Simulation summary

TaNbAsP [Imm2], Sb substituting for As, 1 in 9 by DFT (r2SCAN) → density of states within about 0.4 eV of the Fermi energy 0.214 states/eV per atom
InGaAlP<sub>3</sub> [Imm2, orthorhombic], (010) surface plane, film thickness 6.0 Å by DFT-PBE → surface formation energy 0.77 J m⁻²
CdSnIBr<sub>3</sub> [Cm, monoclinic] by DFT (LDA) → average electron effective mass 0.54 m0
NiPt, (100) slab, roughly 9 Å in thickness, corresponding to a {111} face of the cubic parent by DFT (LDA) → total magnetic moment per atom 0.52 μ_B/atom
Mg<sub>2</sub>AsCl [R3m, rhombohedral], (11-20) surface plane, film thickness 6.5 Å by PBE+D3 → calculated VBM–CBM gap 0.64 eV
Pt2GeSi [Pmma], (100) surface, 7.5 Å film by DFT (LDA) → density of states within about 0.2 eV of the Fermi energy 0.292 states/eV per atom
LaTeF [P4/nmm, tetragonal] by r²SCAN+rVV10 → calculated smallest direct gap 0.842 eV
CdZnSe<sub>2</sub> [Cm, monoclinic], (010) surface plane, film thickness 8.3 Å by DFT-PBEsol → surface formation energy 0.31 J m⁻²
In3P2As [Cm] by PBE+D3(BJ)+SOC (remark: doubtful: it includes the strain energy of another functional's geometry) → formation energy -0.17 eV/atom
Zn<sub>2</sub>SSe [P-4m2, tetragonal], Cl at the S position, substitution level 1/8 by DFT-PBE → unit cell dimension a 3.993 Å, lattice constant c 5.623 Å, mean distance between the dopant and its 4 nearest neighbours 2.647 Å, volume change per atom 2.785 %
BaCuNiAs<sub>2</sub> [I-4m2, tetragonal], (100) surface plane, film thickness 6.3 Å by DFT-PBE → density of states within about 0.2 eV of the Fermi energy 0.835 states/eV per atom
TiSnS4, (110) film, about 8 Å thick (on the ordered crystal's own axes), with Se for the outermost S by DFT (LDA) → ionization energy 6.18 eV
Mg<sub>4</sub>ZnO<sub>5</sub> [I4/mmm, tetragonal], (110) surface plane, film thickness 4.2 Å by DFT-PBEsol → surface formation energy 0.95 J m⁻²
Bi<sub>2</sub>O<sub>2</sub>S [Fmmm, orthorhombic] by DFT-PBEsol → calculated widest DOS gap near the Fermi level E<sub>F</sub> 0.765 eV, calculated energy gap between occupied and unoccupied states 0.765 eV
CeAl3, (111) film, about 10 Å thick by DFT (r2SCAN) → electron work function 3.44 eV
W<sub>4</sub>S<sub>5</sub>Se<sub>3</sub> [P3m1, trigonal], neutral W interstitial, 36 atoms per supercell by DFT (r2SCAN) (remark: doubtful: the moment doesn't fit the electron count, so bands are partly filled on this k-mesh) → net spin magnetic moment per cell 0.512 Bohr magnetons, highest spin moment of any atom 0.119 Bohr magnetons
Be₂Zn₃SeSTe₃ [Pm] by PET-MAD-S 1.6 (machine-learned potential) → polycrystalline transverse sound velocity 2.400 km/s, Debye temperature Θ<sub>D</sub> from the average sound velocity 279.1 K
Mg<sub>3</sub>Zn<sub>2</sub>Cd<sub>3</sub>S<sub>8</sub> [Pm, monoclinic] by DFT (LDA) → calculated VBM–CBM gap 1.82 eV
NaH [Fm-3m], (001) surface, 12.0 Å film by rSCAN → electron affinity (EA) 0.77 eV
Sb3As [R-3m], neutral As vacancy, under +1.5% of biaxial strain in the (0001) plane, 32-atom cell, As-rich by PET-MAD-S 1.6 (machine-learned potential) → defect formation enthalpy ΔH<sub>f</sub> 1.39 eV
3R-MoTe2 [R3m], sheet, 3 layers by DFT (LDA) → calculated smallest direct gap 0.897 eV [experimental value: bulk MoTe2 (P63/mmc): smallest direct gap = 1.06 eV (spectroscopic ellipsometry)]
TaNb4N5 [Amm2] by DFT-PBE → density of states within about 0.4 eV of the Fermi energy 0.115 states/eV per atom
MgZnO<sub>2</sub> [P3m1, trigonal], Bi at the Mg position (site 2 of 2), substitution level 1/8 by DFT-PBEsol → calculated widest DOS gap near the Fermi level E<sub>F</sub> 1.415 eV, calculated energy gap between occupied and unoccupied states 0.000 eV [experimental value: MgZnO2 (alloy, P63mc): band gap = 4.5 eV (film)]
InTe [R3m, rhombohedral], two-dimensional crystal, thickness of 3 layers by DFT-PBE → calculated VBM–CBM gap 0.69 eV [experimental value: InTe (P63/mmc): band gap = 1.8 eV (film, 2 layers, scanning tunnelling spectroscopy)]
Ca<sub>2</sub>Pb<sub>3</sub>Sn<sub>3</sub> [P-4m2, tetragonal] by DFT-PBE → volume 29.0 A^3/atom
AlV [P-6m2, hexagonal], (11-20) surface plane, film thickness 5.5 Å by DFT-PBE → electron work function 4.08 eV
Sc<sub>3</sub>CoC<sub>4</sub> [Immm, orthorhombic] by DFT (r2SCAN) → volume 11.1 A^3/atom [experimental value: volume = 11.11 Å³/atom (293 K, diffraction)]
CaWO4 [I41/a], (001) surface, 11.5 Å film by HSE06@PBE → calculated VBM–CBM gap 5.78 eV
Y<sub>2</sub>GaAlN<sub>4</sub> [Cm, monoclinic] by DFT-PBEsol → avg. distance from Y to its 4 NNs 2.190 Å
HfInC<sub>2</sub> [P2/m, monoclinic] by rev-vdW-DF2 (remark: doubtful: it includes the strain energy of another functional's geometry) → formation energy 0.34 eV/atom
CoCuSi4 [R-3m] by PET-OMat-S (machine-learned potential) → bulk modulus B 132 GPa
Ga<sub>3</sub>AlAs<sub>4</sub> [P-4m2, tetragonal], Ge at the Ga position (site 1 of 2), +1% biaxial strain in the (001) plane, 1/12 doping by DFT-PBE (remark: doubtful: it includes the strain energy of another functional's geometry) → substitution energy E<sub>sub</sub> 1.21 eV